Simulation summary

Task: estimate the PBEsol result for Nb2O5 [I4/mmm].
Answer: average volume per atom 18.9 Å³ per atom
When Nb2O5 (C2/c) is measured, the volume is 11.91 Å³/atom (diffraction).

Q: What does LDA give for beta-indium monoselenide?
A: The average volume per atom is 28.1 Å³ per atom.

Task: estimate the CHGNet 0.3.0 (machine-learned potential) result for PdB [Pnma].
Answer: average volume per atom 10.7 Å³ per atom

Q: What does LDA give for monoclinic Ge<sub>2</sub>BiSb<sub>3</sub>Te<sub>8</sub> [Cm] (under 4.5 GPa pressure)?
A: The average volume per atom is 27.1 Å³ per atom.

Q: What does PBE give for tetragonal RuZrSr<sub>2</sub>O<sub>6</sub> [P4/mmm]?
A: The average volume per atom is 13.6 Å³ per atom.

Task: estimate the PBE+D3(BJ) result for trigonal Ga<sub>3</sub>InTe<sub>4</sub> [P3m1].
Answer: average volume per atom 31.2 Å³ per atom

Task: estimate the r2SCAN result for CuAu-ordered Ga<sub>2</sub>SbAs [P-4m2] (biaxial ε<sub>∥</sub> = +2.25%, (100) plane).
Answer: average volume per atom 26.6 Å³ per atom

Q: What does Tersoff (force field) give for GeSi2 [C2/m]?
A: The average volume per atom is 20.8 Å³ per atom.

Task: estimate the PBEsol result for monoclinic potassium chromite [C2/m] (biaxial ε<sub>∥</sub> = +1%, (100) plane).
Answer: average volume per atom 11.8 Å³ per atom
As measured, unstrained KCrO2 (R-3m) has a volume of 11.97 Å³/atom (diffraction).

Q: What does PBEsol give for tetragonal TaBe<sub>12</sub> [I4/mmm] (biaxial ε<sub>∥</sub> = +1.5%, (100) plane)?
A: The average volume per atom is 8.9 Å³ per atom.

Task: estimate the SevenNet-0 (machine-learned potential) result for rhombohedral Ti<sub>2</sub>NiFeO<sub>6</sub> [R3] (biaxial ε<sub>∥</sub> = +2%, (0001) plane).
Answer: average volume per atom 10.9 Å³ per atom

Q: What does PBEsol give for rhombohedral NbTaSi<sub>2</sub> [R-3m] (under 10 GPa pressure)?
A: The average volume per atom is 15.7 Å³ per atom.

Task: estimate the LDA result for orthorhombic LiYS<sub>2</sub>O<sub>8</sub> [Amm2].
Answer: average volume per atom 11.2 Å³ per atom

Task: estimate the PBE result for BaCd3Se4 [Pm-3m].
Answer: average volume per atom 27.9 Å³ per atom

Q: What does PET-OMAD-S (machine-learned potential) give for W3Ta [P2/m]?
A: The average volume per atom is 16.1 Å³ per atom.

Q: What does optB88-vdW give for hexagonal TiSSe [P-6m2]?
A: The average volume per atom is 21.1 Å³ per atom.

Q: What does GFN1-xTB (tight binding) give for trigonal MoTiSe<sub>4</sub> [P-3m1] (remark: doubtful: it relaxed to a cell whose proportions differ from the given one's by over 8%)?
A: The average volume per atom is 19.8 Å³ per atom.

Task: estimate the PET-OMat-S (machine-learned potential) result for tetragonal La<sub>2</sub>CH<sub>2</sub> [I-4m2].
Answer: average volume per atom 26.2 Å³ per atom

Task: estimate the optB88-vdW result for B1 indium arsenide.
Answer: average volume per atom 23.9 Å³ per atom
As measured, InAs (F-43m) has a volume of 27.79 Å³/atom (diffraction).

Q: What does rev-vdW-DF2 give for Mg3Zn [Pm-3m]?
A: The average volume per atom is 20.7 Å³ per atom.

Task: estimate the PW91 result for cubic W<sub>2</sub>Zr [Fd-3m] (+1.2% [111] uniaxial strain).
Answer: average volume per atom 18.9 Å³ per atom
Experiment gives unstrained W2Zr (Fd-3m) a volume of 18.40 Å³/atom (diffraction).

Task: estimate the PET-OMat-S (machine-learned potential) result for hexagonal NiPtCo<sub>6</sub> [P-6m2] (-1% [11-20] uniaxial strain).
Answer: average volume per atom 11.4 Å³ per atom

Task: estimate the PBEsol result for tetragonal SnPbSc<sub>2</sub>O<sub>6</sub> [P4/mmm].
Answer: average volume per atom 14.0 Å³ per atom

Task: estimate the PBEsol+U result for rhombohedral manganese metagermanate [R3c] (remark: not the ground state).
Answer: average volume per atom 10.1 Å³ per atom
Experimentally, MnGeO3 (Pbca) has a volume of 12.20 Å³/atom (diffraction).